Simulation summary

* antifluorite Sr2Si: GGA-PBEsol calculated smallest direct gap 0.227 eV
* orthorhombic Ba2TiPbO6 [Amm2], (100) in-plane biaxial strain of +3.6%: GGA-PBE hole mass (harmonic mean over directions) 1.318 m_e
* trigonal Ge3Si [P3m1]: PET-OMat-S (machine-learned potential) volume 22.9 Å³/atom
* Cd2SSe [P-4m2], +3% biaxial strain in the (001) plane: r²SCAN energy relative to the unstrained cell 6.107 meV/atom, mean in-plane stress, positive in tension 1.202 GPa
* trigonal SnZr3SSe7 [P3m1]: rVV10 calculated band gap 0.16 eV
* alpha-Sn [Fd-3m], +1% biaxial strain in the (001) plane, other dimensions held: GGA-PBE density of states within about 0.2 eV of the Fermi level 0.097 states/eV per atom, energy relative to the unstrained cell 1.535 meV/atom, mean in-plane stress, positive in tension 0.747 GPa
* trigonal CuAl5 [P-3m1], -4.5% strain applied along the [0001] axis: EAM (force field) volume 15.7 Å³/atom
* trigonal SiSn [P3m1], (0001) in-plane biaxial strain of -1%: GGA-PBEsol volume 26.4 Å³/atom
* orthorhombic GeSi2 [Imm2]: SevenNet-l3i5 (machine-learned potential) volume 21.5 Å³/atom
* Nb4TaVC2N4 [Cm], +2% uniaxial strain along [100]: r²SCAN density of states within about 0.4 eV of the Fermi level 0.477 states/eV per atom, energy relative to the unstrained cell 5.755 meV/atom, uniaxial stress, positive in tension 8.672 GPa
* monoclinic HfSSe [P2/m]: optB88-vdW formation energy -1.63 eV/atom
* cubic Al3InP4 [P-43m], (001) in-plane biaxial strain of -0.5%: SevenNet-l3i5 (machine-learned potential) (remark: without LO-TO splitting) highest zone-center phonon 395 cm-1
* Sr2FeNbO6 [P4/mmm], +4.5% biaxial strain in the (110) plane: r²SCAN volume 13.4 Å³/atom
* cubic Mn3SnC [Pm-3m], at the lattice parameters of Mn3GeC: GGA-PBE density of states within about 0.2 eV of the Fermi level 0.686 states/eV per atom, spin polarisation near the Fermi level -39.09 %, largest spin moment on one atom 0.992 μB [observed: unstrained Mn3SnC (cubic antiperovskite, Pm-3m): ordered moment = 2.4 μB (powder, for Mn, neutron diffraction)]
* orthorhombic TiPdSi2 [Pmc21], -2.4% strain applied along the [001] axis: r²SCAN density of states within about 0.2 eV of the Fermi level 0.371 states/eV per atom, energy relative to the unstrained cell 2.364 meV/atom, uniaxial stress, positive in tension -2.305 GPa
* PtNiSi2 [Pmn21], -2.4% biaxial strain in the (010) plane: GGA-PBEsol calculated band gap 0.00 eV
* Al4AsSb3 [Cm], +0.75% biaxial strain in the (010) plane: GGA-PBEsol electron effective mass 0.11 m_e
* cubic W6PtCu [Pm-3]: GGA-PBEsol density 18.73 g/cm³, mean distance to the nearest neighbour 2.529 Å, lattice constant a 4.943 Å, mean distance from the Cu site to its 12 nearest neighbours 2.758 Å
* tetragonal ZrGeO4 [I-4m2]: r²SCAN electron effective mass 0.61 m_e
* cubic KLaNbTiO6 [F-43m]: GGA-PBEsol density of states within about 0.2 eV of the Fermi level 0.209 states/eV per atom
* Zr4S3SeTe4 [P3m1]: r²SCAN density of states within about 0.4 eV of the Fermi level 0.177 states/eV per atom
* Y3Si6N11 [P4bm], +0.5% biaxial strain in the (001) plane: MACE-MPA-0 (machine-learned potential) energy relative to the unstrained cell 0.663 meV/atom, mean in-plane stress, positive in tension 1.746 GPa
* Ge2As2Te5 [P-3m1], P-3m1 order with 0% unlike pairs: GGA-PBEsol density of states within about 0.4 eV of the Fermi level 0.409 states/eV per atom
* SbTaCl8 [Cmmm], at 2 GPa: PBE+D3(BJ) hole mass (harmonic mean over directions) 0.773 m_e